First-principles data

Compound	Space group	Case	Method	Remark	Result	measured
CoMnGeSi	P21	-	DFT (r2SCAN)	the magnetic order is undecided	magnetic moment per atom 0.00 μ_B/atom	-
ordered Na0.5Li0.5MgH3	Pmc21	-	DFT (r2SCAN)	-	density ρ 1.38 g/cm^3; energy relative to competing phases 24 meV per atom; crystal binding energy relative to isolated atoms 2.31 eV atom⁻¹	-
Ta3Li5S10	C2/m	without spin polarization	DFT (r2SCAN)	-	V/N 18.6 Å³/atom	-
Au2AgCa3P3	P63/mmc	-	DFT (r2SCAN)	-	magnetic moment per atom 0.00 μ_B/atom	-
Al2Mg2Se5	C2	-	hybrid DFT (HSE06)	-	calculated energy gap 3.22 eV	-
B2 potassium iodide	-	-	DFT-PBE	-	V/N 40.9 Å³/atom	KI (Fm-3m): volume = 43.78 Å³/atom (diffraction)
Sn2FeMnSr2	P4/nmm	-	DFT (r2SCAN)	-	largest atom-resolved magnetic moment 4.23 μ_B; μ_0M_s 0.00 T; abs(P(EF)) 0.0 %; E(lowest non-FM order) − E(FM) -204 meV per magnetic atom	-
Tl4CsF5	I-4	-	hybrid DFT (HSE06)	-	E_form -1.92 eV atom⁻¹	-
ZnCsAs	P63/mmc	-	DFT-PBE	-	density ρ 4.75 g/cm^3; energy relative to competing phases -62 meV per atom; crystal binding energy relative to isolated atoms 2.03 eV atom⁻¹	-
LiSmSn2	Cmcm	-	DFT-PBEsol	-	PBEsol energy gap between non-f states at the valency found in the Hubbard-I limit 0.0 eV	-
MnAgCsO3	P21/m	-	hybrid DFT (HSE06)	-	E_form -1.25 eV atom⁻¹	-
V2MnO4	I41/amd	-	DFT (r2SCAN)	-	calculated Eg (direct) 0.52 eV	-
NaHCl2	R-3m	-	DFT-PBE	-	E_form -1.18 eV atom⁻¹	-
EuMgH4	Cmc21	-	hybrid DFT (HSE06)	-	electronic band gap at the HSE06 level 1.54 eV	-
ThCo4Ni4BeSi4	I4/mcm	-	DFT (r2SCAN)	-	density ρ 8.22 g/cm^3; crystal binding energy relative to isolated atoms 5.26 eV atom⁻¹; electronic density of states at the Fermi level N(EF) 0.479 per eV per atom	-
VCaO3	C2/c	-	r²SCAN+U	-	E_form -2.93 eV atom⁻¹	-
LaRbO2	R-3m	-	hybrid DFT (HSE06)	-	calculated Eg (direct) 4.85 eV; density ρ 5.39 g/cm^3; energy relative to competing phases -96 meV per atom	-
Sn4Ga2Mn6Mg	Amm2	-	DFT (r2SCAN)	-	V/N 17.8 Å³/atom	-
MoCrCl6	R-3	-	r²SCAN+U+rVV10	-	calculated Eg (direct) 1.59 eV	-
NaBiF4 (sodium bismuth fluoride)	Pmmn	-	hybrid DFT (HSE06)	-	calculated Eg (direct) 6.25 eV; density ρ 5.57 g/cm^3	-
VMgBrCl3	P2/m	-	r²SCAN linear response	-	spin-wave bandwidth (linear response) 103 meV; Weiss temperature from linear-response exchange parameters -395 K; spin-wave velocity (linear response) 38.8 km/s	-
Ti4MnN5	I4/m	-	DFT (r2SCAN)	-	density ρ 5.51 g/cm^3; crystal binding energy relative to isolated atoms 6.25 eV atom⁻¹; electronic density of states at the Fermi level N(EF) 0.37 per eV per atom	-
FeMnKSe3	C2221	-	hybrid DFT (HSE06)	-	calculated Eg (direct) 1.79 eV	-
CoBaF4	Cmc21	double counting: following, kelvin: 600	PBEsol+DMFT at 600 K	-	mean persistent Co moment (DMFT) 2.9 μ_B	-